compound  symmetry  measured  theory  remark  result
perovskite terbium manganite  -  ordered moment 3.9 μB (single crystal, for Mn, 15 K, neutron diffraction)  GGA-PBEsol  4f moments left out  spin contribution to the Mn magnetic moment 2.94 μB
manganocolumbite (manganese niobate)  -  -  r2SCAN+D4  -  spin contribution to the Mn magnetic moment 4.10 μB
galaxite (manganese aluminate)  -  ordered moment 3.91 μB (cubic, for Mn, 4.2 K)  LAK  -  spin contribution to the Mn magnetic moment 4.00 μB
scacchite (manganese(II) chloride)  -  -  HSEsol  -  spin contribution to the Mn magnetic moment 4.47 μB
Cu2Sb-type dimanganese antimonide  -  ordered moment 3.87 μB (Cu2Sb type, for Mn, site M(II))  HSE  -  spin contribution to the Mn magnetic moment 4.56 μB
h-yttrium manganite  P6_3cm  ordered moment 2.9 μB (hexagonal, for Mn, 30 K, neutron powder diffraction)  r2SCAN+D4  -  spin contribution to the Mn magnetic moment 3.17 μB
rock-salt MnO  Fm-3m  ordered moment 4.7 μB (rock-salt, for Mn)  r²SCAN  -  spin contribution to the Mn magnetic moment 4.18 μB
hexagonal Mn5Si3  P63/mcm  ordered moment 2.3 μB (for Mn, the largest of the sites' moments)  r2SCAN+D3  -  spin contribution to the Mn magnetic moment 3.22 μB
Heusler Ru2MnSi  Fm-3m  -  PBE+D3  -  spin contribution to the Mn magnetic moment 2.88 μB
mullite-type BiMn2O5  -  -  MS2  -  spin contribution to the Mn magnetic moment 3.07 μB
tetragonal dimanganese boride  -  -  PBE0  -  spin contribution to the Mn magnetic moment 3.55 μB; spin contribution to the B magnetic moment 0.41 μB
manganese germanium diphosphide  I-42d  -  OFR2  -  spin contribution to the Mn magnetic moment 3.56 μB
2-manganese tetraphosphide  -  -  HSE  -  spin contribution to the Mn magnetic moment 0.00 μB
manganese titanate-I  -  ordered moment 4.55 μB (trigonal, for Mn, 4.2 K)  rVV10  -  spin contribution to the Mn magnetic moment 3.88 μB
barium manganite  P6_3mc  BaMnO3 (hexagonal, P63/mmc): ordered moment 3 μB (for Mn, 1.8 K)  r2SCAN+U  -  spin contribution to the Mn magnetic moment 2.54 μB
Heusler-type trimanganese silicide  -  ordered moment 1.72 μB (for Mn, the larger of two Mn sites' moments, at a low temperature, by neutron diffraction, on a single crystal)  HSE  -  spin contribution to the Mn magnetic moment 4.14 μB
Mn3B4  Immm  ordered moment 0.44 μB (orthorhombic, for Mn, 4.2 K, Mn II site)  vdW-DF2  -  spin contribution to the Mn magnetic moment 1.74 μB
wolframite-type manganese molybdate  -  -  BLYP  -  spin contribution to the Mn magnetic moment 3.82 μB
manganese metasilicate clinopyroxene  -  -  LAK  -  spin contribution to the Mn magnetic moment 4.23 μB
Heusler Mn2VAl  Fm-3m  ordered moment 1.5 μB (L21, for Mn, 298 K, neutron powder diffraction), ordered moment 0.9 μB (for V, by neutron diffraction)  r2SCAN+D3  -  spin contribution to the Mn magnetic moment 3.23 μB; spin contribution to the V magnetic moment 1.96 μB
manganese tetraboride  P2_1/c  -  revTPSS  -  spin contribution to the Mn magnetic moment 0.00 μB
MnPd  Pm-3m  MnPd (P4/mmm): ordered moment 4.4 μB (for Mn, neutron diffraction)  HSEsol  -  spin contribution to the Mn magnetic moment 4.33 μB
tephroite (manganese orthosilicate)  -  ordered moment 4.33 μB (tephroite, single crystal, for Mn, 20 K, M2 site, antiferromagnetic component, in applied magnetic field, polarized neutron diffraction)  PBE+D3  D3 may have made this false  spin contribution to the Mn magnetic moment 4.11 μB
monoclinic CuMnO2  -  ordered moment 3.03 μB (for Mn, roughly, at 4 K, by neutron diffraction, on a powder)  optB88-vdW  -  spin contribution to the Mn magnetic moment 3.10 μB